With DFT (PBEsol), we obtain for Hf2VW [No. 225] a θD from elastic constants of 235.4 K.

Calculations on ordered Hg0.6Zn0.4Te [No. 119] with PET-OMAD-S+D3(BJ) (machine-learned potential) yield a polycrystalline shear modulus in the Voigt-Reuss-Hill approximation of 14.41 GPa, a Young's modulus (Voigt–Reuss–Hill average) of 39.41 GPa, a C11 of 73.20 GPa, a C12 of 31.04 GPa, a C13 of 44.30 GPa and a C33 of 60.72 GPa.

With r2SCAN meta-GGA, we obtain for NaMgRhH6 [F-43m] an atomic volume of 9 Å^3/atom.

With DFT (PBEsol), we obtain for TiZrGe2As2 [No. 99] a lowest Γ-point phonon frequency excluding acoustic modes (imaginary reported as negative) of 100.4 cm-1.

With r2SCAN+rVV10, we obtain for YRh2Zn3 [No. 191] an E_f of -0.6 eV per atom.

Calculations on Cu2AuIn [No. 123] with r2SCAN meta-GGA yield an E_f of -0.1 eV per atom.

Calculations on Zr2CuH2 [No. 139] (lattice fixed to that of Zr2PdH2) with HISS (remark: doubtful: it relaxed to a cell whose proportions differ from the given one's by over 8%) yield a theoretical band-gap energy of 0.0 eV.

Calculations on In6GaAs3Sb4 [No. 8] (external pressure of 2 GPa) with CHGNet 0.3.0 (machine-learned potential) (remark: doubtful: it relaxed to a cell whose proportions differ from the given one's by over 8%; without LO-TO splitting) yield a highest Γ-point phonon frequency of 176 cm-1.

With r2SCAN+rVV10, we obtain for ordered Cd0.5Hg0.5Se [No. 160] (remark: without LO-TO splitting) a highest Γ-point phonon frequency of 199 cm-1.

With DFT (PBEsol), we obtain for Nb2MoRu [No. 225] an E_f of -0.2 eV per atom.

With HSE06 hybrid DFT, we obtain for WAlO4 [No. 12] (ε_biax = +1% in the (001) plane) a theoretical lowest direct bandgap of 2.381 eV, an elastic strain energy of 2.739 meV atom⁻¹ and a half-trace of the in-plane stress tensor (compression negative) of 4.401 GPa.

Calculations on Ti6Nb2PdPt3 [No. 107] with r2SCAN meta-GGA yield an atomic volume of 16 Å^3/atom.

Calculations on La4Ti3O12 [No. 148] with r2SCAN+rVV10+SOC yield a theoretical band-gap energy of 3.4 eV. Experimentally, La4Ti3O12 (R-3) has a band gap of 3.9 eV (powder, diffuse reflectance).

With r2SCAN meta-GGA, we obtain for Ti4VIr3 [No. 139] a mass density of 11.60 g/cc, a mean NN distance of 2.657 Å, a lattice parameter a of 4.355 Å, a c lattice constant of 12.37 Å and a mean bond length between the V site and its 8 nearest neighbours of 2.646 Å.

Calculations on Sc3C2 [No. 12] with PET-MAD-S 1.6 (machine-learned potential) (remark: doubtful: it relaxed to a cell whose proportions differ from the given one's by over 8%) yield an atomic volume of 15 Å^3/atom.

Calculations on Ba3Sr3As4P2 [P-62m] with DFT (PBEsol) yield a C33 of 66.62 GPa, a C44 of 27.24 GPa, a Poisson's ratio νH in the Hill approximation of 0.281, a longitudinal sound speed in the polycrystalline material of 3.932 km s⁻¹, a vt (polycrystal) of 2.172 km s⁻¹ and a θD from elastic constants of 228.2 K.

With DFT (PBEsol), we obtain for ordered ZnS0.4Te0.6 [No. 119] (remark: doubtful) an ε∞ (isotropic average) of 8.111 and a n_avg (long-wavelength limit, mean over directions) of 2.848.

With DFT (PBEsol), we obtain for Sn2GeSi [P3m1] (-0.75% biaxial strain in the (11-20) plane) an atomic volume of 27 Å^3/atom.

With DFT (PBEsol), we obtain for half-Heusler TaIrSn a conduction-band effective mass of 0.27 m₀.

With PBEsol+D3(BJ)-ATM, we obtain for ordered MgTe0.25Se0.75 [No. 221] (ε_biax = +2% in the (111) plane) (remark: without LO-TO splitting) a highest Γ-point phonon frequency of 280 cm-1.

With LAK, we obtain for CaInGeH [No. 156] a conduction-band effective mass of 0.33 m₀.

With PET-OMAD-S (machine-learned potential), we obtain for AuF [No. 141] an atomic volume of 18 Å^3/atom.

Calculations on Ga2Al3P3As2 [R3m] (-0.5% biaxial strain in the (0001) plane) with DFT (PBEsol) yield an elastic strain energy of 0.595 meV atom⁻¹ and a half-trace of the in-plane stress tensor (compression negative) of -0.902 GPa.

With HSE06 hybrid DFT, we obtain for MgCdZnO3 [No. 156] ([1-100] axis strained uniaxially by -1.5%) a theoretical lowest direct bandgap of 1.978 eV.